{"formula": "orthorhombic Fe₂PdPtNi₄", "sg": "No. 25", "case": "superlattice with 1/1 periodicity", "xc": "MACE-MPA-0 (machine-learned potential)", "incompressibility [GPa]": 200}
{"formula": "Ga3AlN2Sb2", "sg": "Cm", "xc": "MACE-MPA-0 (machine-learned potential)", "V/N [Å³ per atom]": 19.2}
{"formula": "W", "xc": "r2SCAN meta-GGA", "V/N [Å³ per atom]": 15.7, "experiment": "volume = 15.85 Å³/atom (298 K, diffraction)"}
{"formula": "orthorhombic MnFeCo₂Pd₂Ni₂", "sg": "No. 47", "case": "superlattice with 1/1 periodicity", "xc": "r2SCAN+rVV10", "net spin moment [Bohr magnetons per atom]": 1.56}
{"formula": "orthorhombic Ca₂Mg₂As₂IBr", "sg": "No. 25", "case": "superlattice with 2/2 periodicity", "xc": "GGA-PBEsol", "density [g/cm3]": 2.975, "mean NN distance [Å]": 2.695, "unit-cell parameter a [Å]": 4.542, "length of lattice vector b [Å]": 4.715, "lattice parameter c [Å]": 25.30, "average distance from I to its 4 nearest neighbors [Å]": 3.097}
{"formula": "TaRuRhCo", "sg": "Pmmm", "xc": "DFT-LDA", "DOS within ~0.4 eV of E_F [states/eV per atom]": 0.912}
{"formula": "AlSb", "xc": "GGA-PBE", "V/N [Å³ per atom]": 30.3, "experiment": "volume = 28.86 Å³/atom (diffraction)"}
{"formula": "tetragonal BaSrTi₂O₆", "sg": "No. 123", "case": "superlattice with 2/2 periodicity", "xc": "GGA-PBEsol", "remark": "doubtful", "orientationally averaged effective hole mass (harmonic average) [m_0]": 1.178}
{"formula": "CdZnTe2", "sg": "P3m1", "xc": "PET-OMAD-S (machine-learned potential)", "ΔE_f [eV atom⁻¹]": -0.37}
{"formula": "trigonal Y₂Nb₂N₄SeS", "sg": "No. 156", "case": "superlattice with 2/2 periodicity", "xc": "PET-MAD-S 1.6 (machine-learned potential)", "incompressibility [GPa]": 154}
{"formula": "B1 LiCl", "xc": "r2SCAN meta-GGA", "V/N [Å³ per atom]": 16.7, "experiment": "volume = 17.00 Å³/atom (diffraction)"}
{"formula": "SnS₂", "case": "nanosheet, bilayer, parallel stacking, S above subsurface S", "xc": "r2SCAN+rVV10", "calculated minimum direct band gap [eV]": 2.041}
{"formula": "trigonal InGaSbBi", "sg": "No. 156", "case": "superlattice with 3/3 periodicity", "xc": "GGA-PBEsol", "V/N [Å³ per atom]": 33.2}
{"formula": "Bi₂Se₂Te", "case": "nanosheet, parallel-stacked bilayer, Se on top of Se", "xc": "PBE0@PBE", "calculated band-gap energy [eV]": 1.99}
{"formula": "zinc-blende GaP", "sg": "F-43m", "xc": "DFT-LDA", "V/N [Å³ per atom]": 20.1, "experiment": "volume = 20.24 Å³/atom (diffraction)"}
{"formula": "Ga2TeSe", "case": "sheet, two layers, parallel, Te over a hollow", "xc": "HSE06@PBE", "remark": "doubtful", "IP [eV]": 5.84}
{"formula": "BiSbSe₂Te", "case": "nanosheet, parallel-stacked bilayer, Se on top of Bi", "xc": "r2SCAN+rVV10", "electron affinity (EA) [eV]": 4.70}
{"formula": "BiSbSTe₂", "case": "nanosheet, parallel-stacked bilayer, Te on top of Te", "xc": "r2SCAN+D4", "remark": "doubtful", "IP [eV]": 5.08}
{"formula": "TiSeS", "sg": "P-3m1", "case": "4 + 4 superlattice", "xc": "r2SCAN+D3(BJ)", "remark": "doubtful", "DOS within ~0.4 eV of E_F [states/eV per atom]": 0.204}
{"formula": "orthorhombic ZrTaSi₂", "sg": "No. 31", "xc": "GGA-PBE", "DOS within ~0.4 eV of E_F [states/eV per atom]": 0.442}
{"formula": "FeBr₂", "case": "nanosheet, bilayer, parallel stacking, Br above subsurface Br", "xc": "rev-vdW-DF2", "unit-cell parameter a [Å]": 3.671, "mean NN distance [Å]": 2.602, "thickness excluding van der Waals radii [Å]": 9.267, "spacing d between monolayer centers in the bilayer [Å]": 6.247}
{"formula": "tetragonal PbSnSTe", "sg": "No. 123", "xc": "GGA-PBE", "remark": "doubtful: it includes the strain energy of another functional's geometry", "ΔE_f [eV atom⁻¹]": -0.28}
{"formula": "tetragonal FeCo₂BSn", "sg": "No. 123", "xc": "PET-OMat-S (machine-learned potential)", "C44 [GPa]": 74.05, "max. Γ phonon freq. (computed cell) [cm⁻¹]": 678.9}
{"formula": "trigonal TaNbSe₂Te₂", "sg": "No. 156", "xc": "DFT-LDA", "remark": "doubtful: the average over energy may be far from the value at the Fermi level itself, and can even change the other way", "DOS within ~0.4 eV of E_F [states/eV per atom]": 0.741}
{"formula": "trigonal Hg₄Se₂TeS", "sg": "No. 156", "case": "superlattice with 2/2 periodicity", "xc": "GGA-PBE", "V/N [Å³ per atom]": 31.3}
{"formula": "Sb2SeTe2", "case": "sheet", "xc": "PBE+D3(BJ)", "remark": "doubtful", "electron affinity (EA) [eV]": 4.55}
{"formula": "rhombohedral GaAlAs₂", "sg": "No. 160", "xc": "GGA-PBE", "V/N [Å³ per atom]": 23.6}
{"formula": "Nb3Ir", "sg": "Pm-3n", "xc": "vdW-DF-cx", "calculated band-gap energy [eV]": 0.00, "experiment": "band gap = 0 eV (a metal, no gap)"}
{"formula": "WSeTe", "case": "nanosheet", "xc": "GGA-PBEsol", "calculated minimum direct band gap [eV]": 1.498}
{"formula": "monoclinic MoReS₂Se₂", "sg": "No. 8", "xc": "PBE+D3(BJ)", "unit-cell parameter a [Å]": 12.50, "length of lattice vector b [Å]": 3.171, "lattice parameter c [Å]": 5.559, "density [g/cm3]": 7.690, "mean NN distance [Å]": 2.428, "∠(a, c) of the conventional cell [°]": 98.73}
{"formula": "PtNiSe₂", "case": "nanosheet, two monolayers stacked with a 180° twist, selenium above selenium", "xc": "rSCAN", "remark": "doubtful", "work function φ [eV]": 5.38}
{"formula": "trigonal Cd₂MnNiS₄", "sg": "No. 156", "case": "superlattice with 2/2 periodicity", "xc": "GGA-PBE", "net spin moment [Bohr magnetons per atom]": 0.79}